monoclinic BiSb3S6 (space group P2_1/m), (10-2)-oriented surface by r2SCAN+rVV10 → E_surf 0.30 J m⁻²
cubic CuAl5S8 (space group F-43m) by DFT-r2SCAN → r2SCAN electronic dielectric constant 6.13
Nd2O2S (space group P-3m1) by DFT-HSE06 → mean atomic volume 18.5 Å³/atom [measured: volume 18.31 Å³/atom (diffraction)]
hexagonal BiSc4Te3 (space group P6_3/mmc), no spin by r2SCAN+rVV10 → density 6.22 g/cm^3, crystal binding energy relative to isolated atoms 4.61 eV atom⁻¹, total density of states (TDOS) at EF 0.537 per eV per atom
monoclinic LaYO2(O2) (space group Cm) by DFT-HSE06 → theoretical electronic band gap 5.42 eV
monoclinic Ba2SrTeO6 (space group C2/m) by DFT-r2SCAN → magnetic moment per atom 0.00 μB/atom
trigonal NaC6O3N3H15Br (space group P31c) by HSE06+D3 → magnetic moment per atom 0.00 μB/atom
rhombohedral ScHfN2 (space group R-3m) by the Boltzmann equation for a metal (r2SCAN, scaled by Ziman's formula, with PBEsol's spin-orbit correction) → phonon-limited resistivity at 77 K from the Ziman formula (r2SCAN, including any spin-orbit correction) 0.76 μΩ·cm